1. beta-copper(II) pyrovanadate (C2/c): r2SCAN+U+rVV10 B_0 84 GPa [observed: bulk modulus 53.9 GPa (single crystal, single-crystal X-ray diffraction in helium)]
2. Ca3La2Sb9Th4 (Immm): DFT (r2SCAN) B_0 58 GPa
3. Ba6Sb2Te3 (R-3c): r2SCAN+rVV10 B_0 23 GPa
4. antimony monoiodide (SbI) (C2/m): r2SCAN+rVV10 B_0 16 GPa
5. AgBa2In3 (Cm): DFT (r2SCAN) B_0 34 GPa
6. c-trizirconium tetranitride (I-43d): DFT (r2SCAN) B_0 194 GPa [observed: bulk modulus 213 GPa (equation of state)]
7. LaNiRu (Imma): DFT-PBEsol B_0 138 GPa
8. HgPd3 (P63/mmc): DFT (r2SCAN) B_0 155 GPa
9. BrLiO2Te (P21/m): r2SCAN+rVV10 B_0 44 GPa
10. gallium orthotantalate (GaTaO4) (Pbcn): DFT (r2SCAN) B_0 252 GPa
11. Si4SrY3 (Imm2): r2SCAN+rVV10 B_0 79 GPa
12. Mg2S5Sc3 (I4/mmm): r2SCAN+rVV10 B_0 97 GPa
13. InMo3O6 (P-62m): DFT (r2SCAN) B_0 65 GPa
14. Ru3Zn (P21/m): DFT (r2SCAN) B_0 244 GPa
15. Co2GaGeSb (P3m1): DFT (r2SCAN) B_0 133 GPa
16. CuHfLuS4 (P4122): DFT (r2SCAN) B_0 81 GPa
17. CaN4Na4W (Cm): DFT (r2SCAN) B_0 56 GPa
18. CsCu7Sn8 (P-3m1): r2SCAN+rVV10 B_0 63 GPa
19. Ni5O7Si (C2/m): r2SCAN+U B_0 190 GPa
20. Hf2N2O (P1): r2SCAN+rVV10 B_0 231 GPa
21. AsSc3Se3 (I4132): DFT (r2SCAN) B_0 61 GPa
22. Ca2Ge4Zr3 (P21/c): DFT-PBEsol B_0 92 GPa
23. Na2Mg5HfTa4Ru4 (P4mm): DFT (r2SCAN) B_0 64 GPa
24. B4Cs3Na9O12 (Cm): DFT (r2SCAN) B_0 51 GPa
25. GdHg24Mg7SbTe31 (R3m): r2SCAN+rVV10 B_0 38 GPa
26. As3CsIr2Ru (C2): DFT (r2SCAN) B_0 40 GPa
27. K8Tl3MgTaO3F12 (I4mm): DFT (r2SCAN) B_0 47 GPa
28. Hf2O6Ti (P42/mnm): DFT (r2SCAN) B_0 229 GPa
29. As4GeHg2Sn (I-4): r2SCAN+rVV10 B_0 61 GPa
30. IrKO4 (I41/a): DFT (r2SCAN) B_0 25 GPa
31. Mg2Zr (P-3m1): DFT-PBEsol B_0 50 GPa
32. PbSeO4 (C2/c): r2SCAN+rVV10 B_0 80 GPa